Calculated properties

At the DD-r2SCANH level, Ga on the Al site in AgAlSe2 (silver aluminium selenide) [P-4m2] (1 in 8) shows a calculated maximum bandgap in the neighbourhood of the Fermi energy of 2.113 eV and a calculated electronic gap between occupied and empty levels of 2.113 eV. Experimentally, undoped AgAlSe2 (I-42d) has a band gap of 2.55 eV.
At the HSE06+D3(BJ) level, neutral antisite Se on the Ga sublattice (site 3 of 3) in Ga3In5TeSe7 [Pm] (32-atom cell) (remark: doubtful) shows a calculated maximum bandgap in the neighbourhood of the Fermi energy of 0.782 eV.
According to HSE06, neutral antisite Ge on the Sn sublattice (site 2 of 2) in SnGeTe2 [Pm] (32-atom cell) has a calculated maximum bandgap in the neighbourhood of the Fermi energy of 0.452 eV and a calculated electronic gap between occupied and empty levels of 0.452 eV.
At the r2SCAN level, TlKTe2 [I4/mcm] shows a calculated maximum bandgap in the neighbourhood of the Fermi energy of 0.309 eV and a calculated electronic gap between occupied and empty levels of 0.309 eV.
At the r2SCAN+D3(BJ) level, Ge substituting for Si in Cu2CdSiS4 [Pmn21] (1 in 4) shows a calculated maximum bandgap in the neighbourhood of the Fermi energy of 1.325 eV and a calculated electronic gap between occupied and empty levels of 1.325 eV. Experiment gives undoped Cu2CdSiS4 (orthorhombic, Pmn21) a band gap of 2.45 eV.
According to HSE06, Ag on the Sn site in kesterite CZTSe (1 in 4) has a calculated maximum bandgap in the neighbourhood of the Fermi energy of 0.541 eV and a calculated electronic gap between occupied and empty levels of 0.000 eV. In experiments on undoped Cu2ZnSnSe4 (tetragonal (kesterite or stannite), I-4), the band gap is 0.95 eV (300 K, spectroscopic ellipsometry).
According to r2SCAN+rVV10, corundum-type In2O3 [R-3c] has a calculated maximum bandgap in the neighbourhood of the Fermi energy of 1.814 eV and a calculated electronic gap between occupied and empty levels of 1.814 eV. Experiment gives it an optical gap of 3.7 eV (corundum (α)).
According to PBEsol, Be on the Zn site in zincblende zinc sulphide (1 in 16) has a calculated maximum bandgap in the neighbourhood of the Fermi energy of 2.241 eV and a calculated electronic gap between occupied and empty levels of 2.241 eV. Experimentally, undoped ZnS (zincblende, F-43m) has a band gap of 3.66 eV (300 K).
At the DD-r2SCANH level, Al on the vanadium site in palmierite-type strontium orthovanadate (25% Al) (remark: doubtful: the cell's symmetry or starting geometry may have kept it from a lower structure) shows a calculated maximum bandgap in the neighbourhood of the Fermi energy of 3.423 eV, a calculated electronic gap between occupied and empty levels of 1.803 eV and a highest spin moment of any atom of 0.527 μB. When undoped Sr3V2O8 (rhombohedral, R-3m) is measured, the optical gap is 3.85 eV (fundamental absorption boundary, optical absorption).
At the PBEsol level, a neutral Zn vacancy defect (next to 4 S) in ZnCd2S2Se [R3] (48-atom cell) shows a calculated maximum bandgap in the neighbourhood of the Fermi energy of 1.091 eV and a calculated electronic gap between occupied and empty levels of 0.000 eV.
According to evGW@r2SCAN, delafossite YCuO2 [R-3m] has a calculated maximum bandgap in the neighbourhood of the Fermi energy of 4.288 eV and a calculated electronic gap between occupied and empty levels of 4.288 eV. In the lab, YCuO2 (phase not stated) shows an optical gap of 3.5 eV.
At the DD-r2SCANH level, Al5In2P4Sb3 [Cm] shows a calculated maximum bandgap in the neighbourhood of the Fermi energy of 1.264 eV and a calculated electronic gap between occupied and empty levels of 1.264 eV.